* NbAs2 [C2/m, No. 12], (100) face, 4.1 Å film: revPBE work function 4.91 eV
* Y2Sc2InN5 [C2/m, No. 12], (100) face, 9.4 Å film: LDA work function 3.31 eV
* diamond-cubic Ge [Fd-3m]: Tersoff (force field) cell volume per atom 22.6 Å³ per atom; vs experimental value: volume 22.63 Å³/atom (diffraction)
* SnGe [P63mc]: PBE unit cell dimension a 4.381 Å, cell length c 7.179 Å
* ZrMoN2 [P-6m2, No. 187], (11-20) face, 7.3 Å film: PBE work function 2.82 eV
* LT-TiPtGe, (110) face, 4.2 Å film: PBEsol ionization potential 4.31 eV
* B2 NiAl, (110) face, 4.1 Å film: PBE average distance from each atom to its closest neighbor 2.476 Å, geometric slab thickness excluding atomic radii 2.110 Å, minimum distance between any two atoms 2.476 Å
* 2H-WTe2 [P63/mmc, No. 194], 2D sheet, 4 layers: PBE ionization potential 4.54 eV
* orthorhombic NiGe [Pnma]: revPBE near-Fermi-level density of states (DOS, window half-width ≈ 0.4 eV) 0.334 states/eV per atom
* SnSi6C7 [R3m, No. 160], Ga dopant on a Si site (site 5 of 6), 16.7% Ga: PBEsol calculated maximum gap around the Fermi energy 0.380 eV, calculated occupied-unoccupied gap 0.000 eV
* AgCu2Sn [Pmmn, No. 59]: PW91 near-Fermi-level density of states (DOS, window half-width ≈ 0.2 eV) 0.252 states/eV per atom
* AuBe [P213]: PBE (remark: doubtful: it includes the strain energy of another functional's geometry) formation energy from the elements -0.12 eV/atom